DFT results

Calculations on rock-salt ZrC in Fm-3m (+1.5% uniaxial strain along [110]) with GGA-PBEsol yield a density of states within about 0.2 eV of the Fermi level of 0.154 states/eV per atom, a mean Fermi velocity of 5.429 10⁵ m/s, a Drude plasma energy (mean over directions) of 3.180 eV, a resistivity times mean free path, ρλ (mean over directions) of 31.24 10⁻¹⁶ Ω m², an energy relative to the unstrained cell of 3.533 meV/atom and a uniaxial stress, positive in tension of 5.852 GPa. Calculations on body-centered cubic K with r²SCAN yield a density of states within about 0.2 eV of the Fermi level of 0.682 states/eV per atom and a mean Fermi velocity of 8.994 10⁵ m/s. Calculations on Ag$_{2}$AuIn in P4/mmm with r2SCAN+rVV10+SOC yield a density of states within about 0.2 eV of the Fermi level of 0.270 states/eV per atom and a mean Fermi velocity of 12.42 10⁵ m/s. Calculations on Ag2Ga3 in P-3m1 with GGA-PBEsol yield a density of states within about 0.2 eV of the Fermi level of 0.386 states/eV per atom, an elastic constant C11 of 85.27 GPa, an elastic constant C12 of 80.38 GPa, an elastic constant C13 of 65.18 GPa, an elastic constant C33 of 95.98 GPa and an elastic constant C44 of -1.33 GPa. Calculations on LaAlGe in I41md (+3.6% biaxial strain in the (001) plane, other dimensions held) with revPBE yield a density of states within about 0.2 eV of the Fermi level of 0.327 states/eV per atom, an energy relative to the unstrained cell of 23.73 meV/atom and a mean in-plane stress, positive in tension of 3.842 GPa. With GGA-PBEsol, we obtain for LiLu in Pm$\bar{3}$m (on the lattice of LuAu) a density of states within about 0.2 eV of the Fermi level of 1.014 states/eV per atom, a mean Fermi velocity of 3.197 10⁵ m/s, a shear modulus (Hill average) of 25.11 GPa, a Young's modulus (Hill average) of 63.83 GPa, an elastic constant C11 of 65.09 GPa and an elastic constant C12 of 37.10 GPa. With DFT-LDA, we obtain for VNbN2 in P-6m2 a density of states within about 0.2 eV of the Fermi level of 0.310 states/eV per atom and a mean Fermi velocity of 3.323 10⁵ m/s. With GGA-PBEsol, we obtain for cubic CTi a density of states within about 0.2 eV of the Fermi level of 0.150 states/eV per atom, a mean Fermi velocity of 5.629 10⁵ m/s, a shear modulus (Hill average) of 190.9 GPa, a Young's modulus (Hill average) of 463.1 GPa, an elastic constant C11 of 558.5 GPa and an elastic constant C12 of 123.4 GPa. In experiments on it, the shear modulus is 186 GPa (single crystal, 298 K, carbon-deficient, C/Ti 0.91), the Young's modulus is 450 GPa, the C11 is 500 GPa (NaCl structure) and the C12 is 113 GPa (cubic, single crystal, 298 K). With GGA-PBEsol, we obtain for tetragonal LaC2 in I4/mmm (+1% uniaxial strain along [110]) a density of states within about 0.2 eV of the Fermi level of 0.336 states/eV per atom, a mean Fermi velocity of 7.325 10⁵ m/s, a Drude plasma energy (mean over directions) of 5.758 eV, a resistivity times mean free path, ρλ (mean over directions) of 12.30 10⁻¹⁶ Ω m², an energy relative to the unstrained cell of 0.813 meV/atom and a uniaxial stress, positive in tension of 1.571 GPa. Calculations on Al$_{3}$CoTi in P3m1 with revPBE yield a density of states within about 0.2 eV of the Fermi level of 0.643 states/eV per atom. With r²SCAN, we obtain for B2 AlCo in Pm$\bar{3}$m a density of states within about 0.2 eV of the Fermi level of 0.362 states/eV per atom, a mean Fermi velocity of 3.212 10⁵ m/s, a Drude plasma energy (mean over directions) of 3.802 eV and a resistivity times mean free path, ρλ (mean over directions) of 19.63 10⁻¹⁶ Ω m². Calculations on Nb with r²SCAN yield a density of states within about 0.2 eV of the Fermi level of 1.457 states/eV per atom and a mean Fermi velocity of 5.834 10⁵ m/s.